GaAlN2 (I-42d) | PBEsol | density 4.744 g/cm³ | mean nearest-neighbour (NN) spacing 1.906 angstrom | a-axis length 4.434 angstrom | unit-cell edge length c 8.883 angstrom | average of the 4 shortest interatomic distances from the Ga site 1.951 angstrom
Hg2O (Pn-3m, no. 224) | rSCAN (remark: doubtful) | density of states within about 0.2 eV of the Fermi energy 0.349 states/eV per atom
wurtzite ZnS (P63mc, no. 186) | PBE+D3 | cell volume per atom 19.5 Å³/atom [expt.: volume = 19.81 Å³/atom (diffraction)]
ordered Sb2S1.5Te1.5 (C2/m, no. 12), (100)-plane biaxial strain: +1.5% | MACE-MPA-0+D3(BJ) (machine-learned potential) | cell volume per atom 29.0 Å³/atom
Ga2Sb2S3Te2Se, atomically thin sheet | PBEsol (remark: doubtful) | ionization potential 4.70 eV
MgIn2O4 (Fd-3m, no. 227), with the lattice vectors of CdIn2O4 | PBEsol | total (electronic + ionic) dielectric constant 11.2
Mg2Pb (Fm-3m, no. 225), with the lattice vectors of Mg2Sn | LDA (remark: doubtful) | density of states within about 0.2 eV of the Fermi energy 0.061 states/eV per atom
HfZrTa2O8 (P-4m2) | LDA | calculated band gap 0.00 eV
SiC (P63mc, no. 186) | PBE | conduction-band effective mass 0.42 m_e [expt.: SiC (alpha, wurtzite, P63mc): electron mass = 0.6 m_e (300 K)]
SnGePCl, sheet, +2.25% biaxial strain in its plane | LAK (remark: doubtful) | harmonic average of the effective mass of holes over crystal directions 0.406 m_e
ordered MoS1.5Se0.5 (P3m1, no. 156), (0001)-plane biaxial strain: -3% | PBEsol | conduction-band effective mass 0.45 m_e
ZrSi5N8 (I-4, no. 82) | PBEsol | cell volume per atom 10.5 Å³/atom
paraguanajuatite (Bi2Se3) | PBE+D3(BJ) | density 7.714 g/cm³ | mean nearest-neighbour (NN) spacing 2.906 angstrom | a-axis length 4.145 angstrom | unit-cell edge length c 28.42 angstrom | average first-shell bond length around the Se site 2.967 angstrom [expt.: density = 7.51 g/cm³ (tetradymite), a = 4.136, c = 28.615 Å (rhombohedral tetradymite-type, hexagonal setting)]
Hf2Zr7Co2As4 (P4/mbm) | PBE | a-axis length 12.32 angstrom | unit-cell edge length c 3.709 angstrom
BiSb (Fm-3m, no. 225) | PBEsol | enthalpy of formation 0.03 eV per atom
rock-salt PbSe (Fm-3m), started as rocksalt | LDA (VWN) (remark: doubtful: it includes the strain energy of another functional's geometry) | ΔE (vs. Cmcm phase) -44.98 meV per atom
CuAu-type In0.5Ga0.5P, [110] axis strained by +1.5%, remaining dimensions unchanged | PBEsol | strain energy E_s 1.611 meV per atom | applied uniaxial stress (σ > 0 for tension) 1.625 GPa
PdNiGe2 (Pmn21, no. 31), [010] axis strained by +2.4%, remaining dimensions unchanged | PBE | density of states within about 0.2 eV of the Fermi energy 0.316 states/eV per atom
Lu2PdGa8 (P4/mmm, no. 123) | BLYP | enthalpy of formation -0.38 eV per atom
InGaO3 (R3c, no. 161), (11-20)-plane biaxial strain: +3% | GLLB-SC (remark: doubtful) | harmonic average of the effective mass of holes over crystal directions 4.380 m_e
MgZn3Sn2Si2N8 (C2, no. 5), -1.2% uniaxial deformation along [100] | PBE | cell volume per atom 12.1 Å³/atom
Mn3VO4F3 (R3, no. 146) | PBE+U | enthalpy of formation -2.45 eV per atom
VNb2TaO8 (Cmm2, no. 35) | PBEsol | density of states within about 0.4 eV of the Fermi energy 0.472 states/eV per atom | electron spin polarization in an energy window around E_F 27.82 % | maximum site-projected spin moment 1.936 μB
YSc3InN5 (Cm), +2% biaxial strain in the (010) plane, other dimensions held | PBEsol | conduction-band effective mass 0.36 m_e
Mg2Zn3O5 (Imm2) | PBEsol | distance from Zn to its farthest first-shell neighbor 1.984 angstrom
Lu3ZrN4 (Pm-3m) | PET-OMAD-S (machine-learned potential) | lowest zone-centre optic mode frequency (negative when imaginary) 144.5 cm⁻¹
GeHfCSn (R3m, no. 160) | rev-vdW-DF2 | cell volume per atom 20.9 Å³/atom
Rb2CaH4 (I4/mmm, no. 139) | PBEsol | conduction-band effective mass 0.75 m_e
GeSi2N4 (P21/m, no. 11), (100)-plane biaxial strain: +0.5% | GFN1-xTB (tight binding) | calculated smallest valence-to-conduction band gap at the same k-point 3.830 eV
B2 CoAl | PBE | density of states within about 0.2 eV of the Fermi energy 0.397 states/eV per atom
ordered Sn0.5Ge0.5O2 (P-421m, no. 113) | LAK | conduction-band effective mass 0.23 m_e
Ga2Al2PSb3 (Pm, no. 6), +2.25% biaxial strain in (001), no Poisson relaxation | PBE0 | calculated band gap 0.96 eV